Computed values

r²SCAN gives tetragonal C₉Hf₂KTa₇ in P4/mmm, No. 123 (remark: the magnetic order is undecided) a net spin moment of 0.04 μ_B/atom.
HSE06 predicts that KBa2Ta2VO9 in P-3m1 has a calculated smallest direct band-gap energy Eg,dir of 2.49 eV and a calculated Eg^SOC of 2.19 eV.
r2SCAN+U gives a trigonal K₂Ni₂O₇Si₂(101̄0) slab in P3̄1m, No. 162 a γ_surf of 0.67 J/m².
r2SCAN+rVV10 gives triclinic Ba₁₂MoP₁₁Sn₄ in P1, No. 1 a mass density of 4.82 g/cm3, an energy above the convex hull of competing phases of 159 meV per atom and a cohesive energy per atom of 4.00 eV atom⁻¹.
r²SCAN gives Li2ZnF4 in R-3 a K0 of 39 GPa.
r²SCAN gives tetragonal Ag₅BiF₈ in I4̄m2, No. 119 a formation enthalpy of -1.57 eV atom⁻¹.
r²SCAN predicts that Y2O2(CO3) in Cmcm has a formation enthalpy of -3.06 eV atom⁻¹.
Experimentally, Cd0.5Ca0.5O (alloy, Fm-3m) has an optical gap of 2.83 eV. HSE06 gives rhombohedral CaCdO₂ in R3̄m, No. 166 a calculated smallest direct band-gap energy Eg,dir of 3.92 eV and a calculated Eg^SOC of 3.35 eV.
As measured, SiTe2 (CdI2 type, P-3m1) has a density of 4.39 g/cm³ (pycnometry). r²SCAN predicts that cubic silicon ditelluride in I4̄3m, No. 217 has a mass density of 1.80 g/cm3, an energy above the convex hull of competing phases of 40 meV per atom and a cohesive energy per atom of 3.13 eV atom⁻¹.
r2SCANh gives monoclinic Hf₁₁N₁₆Ru in P2, No. 3 an average volume per atom of 10.8 A^3/atom.
r²SCAN gives triclinic Ge₃Na₃O₁₄Si₂Ta in P1, No. 1 an average volume per atom of 12.4 A^3/atom.
HSE06 predicts that cubic Cu₄Te₄Ti in P4̄3m, No. 215 has a calculated smallest direct band-gap energy Eg,dir of 1.73 eV.